First-principles data

Au2Bi in Fd-3m by r²SCAN -> Poisson's ratio (Hill) 0.409, polycrystalline P-wave velocity 3.021 km/s, transverse acoustic velocity v$_{T}$ in polycrystalline form 1.186 km/s, elastic-constant Debye temperature T$_{D}$ 143.3 K; vs measured: Debye temperature 153 K (cubic Laves phase, single crystal, calorimetric, low-temperature heat capacity)
Mg2Si in Fm-3m by GGA-PBE -> Poisson's ratio (Hill) 0.172, polycrystalline P-wave velocity 7.649 km/s, transverse acoustic velocity v$_{T}$ in polycrystalline form 4.813 km/s, elastic-constant Debye temperature T$_{D}$ 567.8 K; vs measured: Poisson's ratio 0.18, Debye temperature 578 K (from elastic constants, from measured elastic constants)
cubic perovskite ScLaO3 in Pm-3m, on the lattice of ScInO3 by GGA-PBEsol -> Poisson's ratio (Hill) 0.268, polycrystalline P-wave velocity 7.261 km/s, transverse acoustic velocity v$_{T}$ in polycrystalline form 4.088 km/s, elastic-constant Debye temperature T$_{D}$ 577.3 K
alpha-elemental tin in Fd$\bar{3}$m, No. 227 by GGA-PBEsol -> Poisson's ratio (Hill) 0.276, hardness (Vickers, empirical estimate) 3.330 GPa, polycrystalline P-wave velocity 3.555 km/s, transverse acoustic velocity v$_{T}$ in polycrystalline form 1.977 km/s, elastic-constant Debye temperature T$_{D}$ 200.5 K; vs measured: Debye temperature 210 K (gray, calorimetric, low-temperature limit); Sn (I41/amd): Poisson's ratio 0.34 (polycrystal, rolled), Vickers hardness 5 kgf/mm² (typical value), longitudinal speed of sound 3380 m/s, or 3.38 km/s (293 K); Sn (β-Sn (white), I41/amd): transverse speed of sound 1650 m/s (293 K)
Hf3ZrN4 in Pm-3m by revPBE -> Poisson's ratio (Hill) 0.255, polycrystalline P-wave velocity 6.200 km/s, transverse acoustic velocity v$_{T}$ in polycrystalline form 3.557 km/s, elastic-constant Debye temperature T$_{D}$ 515.0 K
zinc-blende ScN in F-43m by optB86b-vdW -> Poisson's ratio (Hill) 0.365, polycrystalline P-wave velocity 7.756 km/s, transverse acoustic velocity v$_{T}$ in polycrystalline form 3.577 km/s, elastic-constant Debye temperature T$_{D}$ 492.8 K; vs measured: ScN (Fm-3m): Debye temperature 721 K
AlSb in F-43m by r²SCAN -> Poisson's ratio (Hill) 0.257, hardness (Vickers, empirical estimate) 4.930 GPa, polycrystalline P-wave velocity 4.871 km/s, transverse acoustic velocity v$_{T}$ in polycrystalline form 2.787 km/s, elastic-constant Debye temperature T$_{D}$ 298.8 K; vs measured: Poisson's ratio 0.268 (isotropic average of measured elastic constants), Knoop hardness 4 GPa, longitudinal speed of sound 4.85 km/s (298 K), transverse speed of sound 2.84 km/s, Debye temperature 292 K (referred to 0 K)
cubic yttrium(III) phosphide (YP) in Fm$\bar{3}$m, No. 225 by AM05 -> Poisson's ratio (Hill) 0.219, polycrystalline P-wave velocity 6.196 km/s, transverse acoustic velocity v$_{T}$ in polycrystalline form 3.716 km/s, elastic-constant Debye temperature T$_{D}$ 436.6 K
wurtzite aluminium arsenide, on the lattice of GaAs by GGA-PBE (remark: doubtful) -> Poisson's ratio (Hill) 0.253; vs measured: unstrained AlAs (zincblende, F-43m): Poisson's ratio 0.3
c-boron monophosphide by LAK -> Poisson's ratio (Hill) 0.102, hardness (Vickers, empirical estimate) 27.46 GPa, polycrystalline P-wave velocity 11.82 km/s, transverse acoustic velocity v$_{T}$ in polycrystalline form 7.868 km/s, elastic-constant Debye temperature T$_{D}$ 1125 K; vs measured: Poisson's ratio 0.19, Knoop hardness 31.38 GPa (sphalerite), Debye temperature 1025 K (zincblende)
cubic sodium tetrathioantimonate (Na$_{3}$SbS$_{4}$) in I$\bar{4}$3m, No. 217 by GGA-PBEsol (remark: doubtful) -> Poisson's ratio (Hill) 0.381, transverse acoustic velocity v$_{T}$ in polycrystalline form 1.478 km/s
cubic Laves phase CaPt$_{2}$ by GGA-PBEsol -> Poisson's ratio (Hill) 0.307, polycrystalline P-wave velocity 4.321 km/s, transverse acoustic velocity v$_{T}$ in polycrystalline form 2.281 km/s, elastic-constant Debye temperature T$_{D}$ 288.0 K
spinel cadmium aluminum oxide in Fd$\bar{3}$m, No. 227 by GGA-PBE -> Poisson's ratio (Hill) 0.327, polycrystalline P-wave velocity 7.265 km/s, transverse acoustic velocity v$_{T}$ in polycrystalline form 3.685 km/s, elastic-constant Debye temperature T$_{D}$ 555.0 K
cubic BiNb$_{6}$Sb in Pm$\bar{3}$, No. 200 by GGA-PBEsol -> Poisson's ratio (Hill) 0.303, polycrystalline P-wave velocity 5.376 km/s, transverse acoustic velocity v$_{T}$ in polycrystalline form 2.856 km/s, elastic-constant Debye temperature T$_{D}$ 360.5 K
antifluorite dipotassium monoxide in Fm$\bar{3}$m, No. 225 by GGA-PBEsol -> Poisson's ratio (Hill) 0.303, polycrystalline P-wave velocity 4.527 km/s, transverse acoustic velocity v$_{T}$ in polycrystalline form 2.408 km/s, elastic-constant Debye temperature T$_{D}$ 289.0 K
cubic Hg$_{3}$Na in Pm$\bar{3}$m, No. 221 by GGA-PBEsol -> Poisson's ratio (Hill) 0.366, polycrystalline P-wave velocity 1.944 km/s, transverse acoustic velocity v$_{T}$ in polycrystalline form 0.894 km/s, elastic-constant Debye temperature T$_{D}$ 105.1 K